Q: What does PBE+D3(BJ) give for a vanadium dopant on a molybdenum site in ordered Mo₀.₅W₀.₅S₂ (space group P6̄m2, no. 187) (sublattice concentration 1/4)?
A: The computed maximum bandgap in the neighbourhood of the Fermi energy is 0.688 eV and the computed energy separation between the highest filled and lowest empty states is 0.000 eV.
Measurements on undoped Mo0.5W0.5S2 (alloy, P63/mmc) find a band gap of 1.4 eV (photoluminescence at ambient conditions).

Task: estimate the HSE06@PBE result for the neutral oxygen vacancy (site 4 of 4) in ordered Sn₀.₅Ge₀.₂₅Si₀.₂₅O₂ (space group Cmm2, no. 35) (simulation box of 24 atoms).
Answer: computed maximum bandgap in the neighbourhood of the Fermi energy 2.353 eV and computed energy separation between the highest filled and lowest empty states 2.353 eV